revPBE gives ordered Sn₀.₅Si₀.₅AlO₃ (P6̄m2) (at a pressure of 3 GPa) a cell volume per atom of 11.6 A^3/atom. PET-OMat-S (machine-learned potential) gives Al₂As₃In₄Sb₃ (P3m1) a second-order elastic constant C44 of 21.21 GPa, a Poisson's ratio ν_H in the Hill approximation of 0.277, a theoretical Vickers hardness (H_v, empirical model) of 3.605 GPa, an isotropic aggregate V_P of 3.955 km/s, a polycrystalline transverse sound velocity of 2.198 km/s and an elastic-constant Debye temperature T_D of 232.3 K. PET-OMat-S (machine-learned potential) predicts that ordered Hf₀.₇₅Ti₀.₂₅N (Pmm2) (-1.5% axial strain in the [001] direction) has a cell volume per atom of 11.1 A^3/atom. PBE gives a sheet of ZrSnTe4 (-2% biaxial strain in its plane) a total energy per atom referenced to zero strain of 7.354 meV atom⁻¹ and an average in-plane stress σ_2D (+ tensile, − compressive) of -1.134 N/m. PBE gives GeO₆Si₂ (C2) (+0.5% axial strain in the [010] direction) (remark: doubtful) a hole effective mass (harmonic mean over directions) of 3.585 mₑ. r2SCAN gives alpha-selenium(I) bromide a CBM effective mass of 0.73 mₑ. PBE predicts that the cesium gold selenide CsAuSe (Cmcm) (+3.6% axial strain in the [100] direction) has a computed bandgap of 1.70 eV. EAM (force field) gives C15 Cu₂Mg (at a pressure of 15 GPa) a minimum optical phonon frequency ω_min at the Γ point (imaginary modes negative) of 105.3 1/cm. TPSS gives SSe₂Zn₃ (Immm) a DOS near E_F (about ±0.2 eV) of 0.229 states/eV per atom. SevenNet-l3i5+D3(BJ) (machine-learned potential) gives HfSiO₄ (hafnium(IV) silicate) (P4̄m2) a cell volume per atom of 10.1 A^3/atom. Measurements on HfSiO4 (I41/amd) find a volume of 10.73 Å³/atom (diffraction). PET-OMat-S (machine-learned potential) gives ordered Cd₀.₅Hg₀.₅S₀.₇₅Se₀.₂₅ (P3m1) an E_f of -0.38 eV atom⁻¹. LDA gives the magnesium nickel oxide MgNi₂O₄ (Fd3̄m) (ferromagnetic) a DOS near E_F (about ±0.4 eV) of 0.593 states/eV per atom, a spin polarisation of the electronic states near the Fermi level of 72.57 % and a maximum spin magnetic moment on a single atom of 0.730 Bohr magnetons. PW91 gives SrSc2PbO6 (R32) (remark: doubtful: it includes the strain energy of another functional's geometry) an E_f of -2.58 eV atom⁻¹. PBEsol gives CNTi₂ (R3̄m) ((0001) in-plane biaxial strain of +1%) a cell volume per atom of 9.7 A^3/atom. LDA gives Zr3Si5C8 (P-4) a cell volume per atom of 12.1 A^3/atom. EAM (force field) gives intermetallic W₄CoAg (R3̄m) (remark: doubtful: it relaxed to a cell whose proportions differ from the given one's by over 8%) a minimum optical phonon frequency ω_min at the Γ point (imaginary modes negative) of -57.34 1/cm.